DFT results

Q: What does optPBE-vdW give for AgNi$_{6}$Rh (P4/mmm, #123) (same cell size and shape as RhNi$_{6}$Cu)?
A: The total magnetic moment per atom is 0.5 Bohr magnetons per atom.

When C5H10N10O2 (P-1) is measured, a = 7.296, b = 7.97, c = 10.126 Å (single crystal, 100 K, single-crystal X-ray diffraction, on the paper's own axes).
Q: What does HSE06+D3 give for C$_{5}$H$_{10}$N$_{10}$O$_{2}$ (P$\bar{1}$, #2)?
A: The lattice parameter a is 7.294 angstrom, the length of lattice vector b is 7.932 angstrom, the c is 10.18 angstrom, the density is 1.434 g/cc, the nearest-neighbor distance averaged over all atoms is 1.130 angstrom and the smallest first-neighbour distance of hydrogen is 1.031 angstrom.

Q: What does rev-vdW-DF2 give for rhombohedral InSe ((10$\bar{1}$0) biaxial strain, ε = +1.2%)?
A: The energy difference ΔE with respect to the unstrained lattice is 1.211 meV/atom and the average in-plane stress (tensile positive) is 0.554 GPa.

Q: What does r2SCAN give for TiZrSi$_{3}$ (Cmmm, #65)?
A: The DOS within ~0.2 eV of E$_{F}$ is 0.452 states/eV per atom.

Q: What does optB88-vdW give for NbKSe$_{2}$ (P6$_{3}$/mmc, #194)?
A: The stiffness matrix element C33 is 125.3 GPa, the stiffness matrix element C44 is 38.75 GPa, the polycrystalline Poisson's ratio ν (Hill average) is 0.234, the longitudinal acoustic velocity (polycrystalline average) is 4.659 km s⁻¹, the v$_{t}$ (polycrystal) is 2.744 km s⁻¹ and the Debye temperature from elastic constants is 317.4 K.

In experiments on FeSi2 (β, Cmce) at ambient pressure, the smallest direct gap is 0.87 eV (298 K, optical measurements).
Task: estimate the r2SCAN result for FeSi$_{2}$ (Cmce, #64) (at 4 gigapascals).
Answer: computed E$_{g}$^dir 1.082 eV

Task: estimate the LDA result for WReS$_{4}$ (R3m, #160) (remark: doubtful: the average over energy may be far from the value at the Fermi level itself, and can even change the other way).
Answer: DOS within ~0.2 eV of E$_{F}$ 0.671 states/eV per atom

Task: estimate the PBEsol result for Na2HgSnSSe3 (Cm).
Answer: computed band gap E$_{g}$ 0.3 eV

Q: What does PBEsol give for MnFeGe2 (P4/mmm)?
A: The DOS within ~0.2 eV of E$_{F}$ is 0.717 states/eV per atom, the Fermi-surface average of v$_{F}$ is 3.122 10⁵ m/s, the degree of spin polarisation around E$_{F}$ is -41.33 % and the maximum local spin moment is 0.774 Bohr magnetons.

Task: estimate the AM05 result for Ga4AlN2Sb3 (R3m) (remark: doubtful: it includes the strain energy of another functional's geometry).
Answer: formation energy 0.1 eV per atom

Task: estimate the r2SCAN result for Lu2AsBi (P4/nmm).
Answer: formation energy -0.9 eV per atom

Q: What does r2SCAN give for BeZnTe2 (Pm) (Pm order with 50% unlike pairs)?
A: The ΔE relative to the Pna21 configuration is 11.36 meV/atom.

Q: What does LDA give for Cr3MnSe8 (R-3m) (-4.5% biaxial strain in the (0001) plane)?
A: The total magnetic moment per atom is 0.7 Bohr magnetons per atom.

Task: estimate the PBEsol result for AgCo$_{7}$ (Fm$\bar{3}$m, #225) (same cell size and shape as Rh$_{7}$Ag).
Answer: total magnetic moment per atom 1.6 Bohr magnetons per atom

Q: What does BEEF-vdW give for Mn$_{2}$NbZr (I4$_{1}$/amd, #141) (ferromagnetically ordered)?
A: The total magnetic moment per atom is 0.1 Bohr magnetons per atom.

Task: estimate the LDA result for MgCN$_{2}$ (R$\bar{3}$m, #166).
Answer: average electron effective mass 0.92 m₀

Experiment gives Ta (Im-3m) a density of 16.68 g/cm³ (298 K, from structural data).
Q: What does r2SCAN give for Ta (Fm$\bar{3}$m, #225)?
A: The density is 16.14 g/cc, the nearest-neighbor distance averaged over all atoms is 2.975 angstrom, the lattice parameter a is 4.207 angstrom and the shortest distance between tantalum and a neighbouring atom is 2.975 angstrom.

Q: What does HSE06 give for Mn$_{3}$WTe$_{8}$ (R$\bar{3}$m, #166)?
A: The computed band gap E$_{g}$ is 0.0 eV.

Task: estimate the PET-OMat-S (machine-learned potential) result for Zn$_{4}$MgSSe$_{4}$ (I$\bar{4}$m2, #119).
Answer: lowest zone-center optical phonon frequency (negative if imaginary) 47.87 cm^-1

Q: What does HSE06 give for AlPu$_{3}$ (P4mm, #99)?
A: The DOS within ~0.4 eV of E$_{F}$ is 0.654 states/eV per atom and the maximum local spin moment is 4.274 Bohr magnetons.

Task: estimate the PBEsol result for Cu$_{2}$YbLiP$_{2}$ (P$\bar{3}$m1, #164).
Answer: formation energy -0.8 eV per atom

Task: estimate the PET-OMAD-S (machine-learned potential) result for Cd$_{3}$Se$_{2}$S (Pm, #6).
Answer: volume 27 Å3/atom

Q: What does PET-OMat-S (machine-learned potential) give for zinc-blende SiGe?
A: The empirical Vickers hardness estimate is 8.039 GPa, the longitudinal acoustic velocity (polycrystalline average) is 6.135 km s⁻¹, the v$_{t}$ (polycrystal) is 3.739 km s⁻¹ and the Debye temperature from elastic constants is 439.1 K.

Task: estimate the r2SCAN result for ZrB (Pnma, #62).
Answer: Debye temperature from elastic constants 662.5 K